First-principles data

r2SCAN+rVV10 run on Co2Cs8S5Br3 in Cm finished: mean atomic volume = 37.2 Å³ per atom
r2SCAN+rVV10 run on RuMgLi2Si in R3m finished: mean atomic volume = 14.1 Å³ per atom
r2SCAN+U run on Ni6RhO8 in Fm-3m finished: mean atomic volume = 9.8 Å³ per atom
PBE run on Tl3Pd4Gd in Im-3m finished: mean atomic volume = 20.2 Å³ per atom
r2SCAN+D4 run on ullmannite-type IrBiS finished: mean atomic volume = 19.5 Å³ per atom
r2SCAN run on GaCuLaBaO5 in Fmm2 finished: mean atomic volume = 13.6 Å³ per atom
r2SCAN+U run on CrCuCs2F6 in Fm-3m finished: mean atomic volume = 15.7 Å³ per atom
PBE run on CO2-V finished: mean atomic volume = 7.8 Å³ per atom [experiment: CO2 (Pa-3): volume 14.82 Å³/atom (150 K, diffraction)]
r2SCAN run on CsRbMgBr2Cl2 in Pnma finished: mean atomic volume = 35.1 Å³ per atom
r2SCAN run on Li2CrMoS4 in P2/m finished: mean atomic volume = 16.2 Å³ per atom
r2SCAN+U+rVV10 run on FeBr2 in Pnnm finished: mean atomic volume = 24.6 Å³ per atom [experiment: FeBr2 (P-3m1): volume 25.63 Å³/atom (293 K, diffraction)]
r2SCAN+rVV10 run on Si2O3(OH)2·2H2O in Fdd2 finished: mean atomic volume = 11.2 Å³ per atom
r2SCAN+rVV10 run on AuCuNa2Br6 in Cm finished: mean atomic volume = 29.4 Å³ per atom
r2SCAN run on GaEuO3 in Pnma finished: mean atomic volume = 11.3 Å³ per atom
r2SCAN+rVV10 run on Ca3BN3 in P4/mmm finished: mean atomic volume = 14.4 Å³ per atom [experiment: volume 14.78 Å³/atom (diffraction)]
r2SCAN+rVV10 run on Pb2GeTe3 in P3m1 finished: mean atomic volume = 31.4 Å³ per atom
r2SCAN+rVV10 run on Pt3Tl2SeS3 in Pm finished: mean atomic volume = 21.1 Å³ per atom
r2SCAN run on Al4Ga2ZnTi3 in Cmmm finished: mean atomic volume = 15.3 Å³ per atom
r2SCAN run on FeCaSrLiN2 in P4_2/m finished: mean atomic volume = 16.9 Å³ per atom
r2SCAN run on Sc2CF2 in R-3m finished: mean atomic volume = 13.5 Å³ per atom
r2SCAN+rVV10 run on V2O5 in Cmcm finished: mean atomic volume = 12.9 Å³ per atom [experiment: V2O5 (Pmmn): volume 12.80 Å³/atom (292 K, diffraction)]
r2SCAN run on BiRbClF6 in P-1 finished: mean atomic volume = 18.5 Å³ per atom
r2SCAN run on NaNiF4 in Cmc21 finished: mean atomic volume = 12.0 Å³ per atom
r2SCAN+rVV10 run on ErHTe in P-6m2 finished: mean atomic volume = 18.6 Å³ per atom